{"compound": "AlGaIn2Sb4", "space_group": "Pm, monoclinic", "system": "-0.8% isotropic strain within the (100) plane", "method": "PBEsol", "a-axis length [Å]": 6.358, "lattice parameter b [Å]": 4.441, "unit-cell parameter c [Å]": 8.892, "density [g/cm³]": 5.379, "mean distance to the closest neighbouring atom [Å]": 2.687, "shortest Sb–neighbor distance in the first coordination shell [Å]": 2.638}
{"compound": "SbTe4", "space_group": "P4/mcc", "system": "-2.25% biaxial strain in the (001) plane", "method": "r2SCAN", "remark": "doubtful", "D(E) averaged from about 0.2 eV below to about 0.2 eV above EF [states/eV per atom]": 0.275}
{"compound": "PbHgSeTe", "space_group": "R3m", "method": "PBE", "elastic stiffness coefficient c11 [GPa]": 35.91, "elastic stiffness coefficient c12 [GPa]": 29.87, "elastic stiffness coefficient c13 [GPa]": 27.91, "elastic stiffness coefficient c33 [GPa]": 35.01, "elastic stiffness coefficient c44 [GPa]": -2.60}
{"compound": "GaIn2N4Y", "space_group": "I-4, tetragonal", "method": "SevenNet-l3i5 (machine-learned potential)", "lowest optical-branch frequency at the BZ center (negative for an imaginary mode) [cm^-1]": 123.4}
{"compound": "Hf3N4V", "space_group": "Pm-3m, cubic", "system": "lattice parameters set to Hf3TiN4 values", "method": "MACE-MPA-0 (machine-learned potential)", "Hill shear modulus [GPa]": 129.2, "VRH Young's modulus [GPa]": 332.0, "elastic stiffness coefficient c11 [GPa]": 454.1, "elastic stiffness coefficient c12 [GPa]": 158.2, "elastic stiffness coefficient c44 [GPa]": 118.0, "Hill-averaged Poisson ratio": 0.285}
{"compound": "N5Ti3Zr2", "space_group": "C2/m, monoclinic", "system": "pressure: 4.5 GPa", "method": "MACE-MPA-0 (machine-learned potential)", "mean atomic volume [Å³ per atom]": 10.6}
{"compound": "N11Si6Y3", "space_group": "P4bm, tetragonal", "system": "under uniaxial strain of +2% in the [001] direction, other dimensions fixed", "method": "GFN1-xTB (tight binding)", "computed smallest direct gap [eV]": 0.549}
{"compound": "FeInLa2O6", "space_group": "R-3, rhombohedral", "method": "PBEsol", "highest spin magnetic moment among all atomic sites [μ_B]": 3.957}
{"compound": "BrCl2K3", "space_group": "I4/mmm, tetragonal", "system": "uniaxial strain ∥ [110]: +1%", "method": "PET-OMAD-S (machine-learned potential)", "strain energy per atom [meV/atom]": 0.363, "σ_uniaxial (tensile > 0) [GPa]": 0.350}
{"compound": "AlAuSe2", "system": "2D slab", "method": "LDA", "remark": "without LO-TO splitting", "maximum zone-center phonon frequency (no LO-TO splitting) [cm^-1]": 402}
{"compound": "PtNi5", "space_group": "P2/m", "system": "+1.5% uniaxial strain along [010]", "method": "PBE", "net magnetic moment μ [μB per atom]": 0.59}
{"compound": "H3ISr2", "space_group": "P-3m1, trigonal", "system": "uniaxial strain ∥ [1-100]: +1%", "method": "PBE", "a-axis length [Å]": 4.276, "unit-cell parameter c [Å]": 7.708, "density [g/cm³]": 4.182, "mean distance to the closest neighbouring atom [Å]": 2.676, "shortest Sr–neighbor distance in the first coordination shell [Å]": 2.469, "maximum first-shell Sr–neighbour separation r_max [Å]": 2.484, "observed": "unstrained H3ISr2 (P-3m1): a = 4.26, c = 7.749 Å"}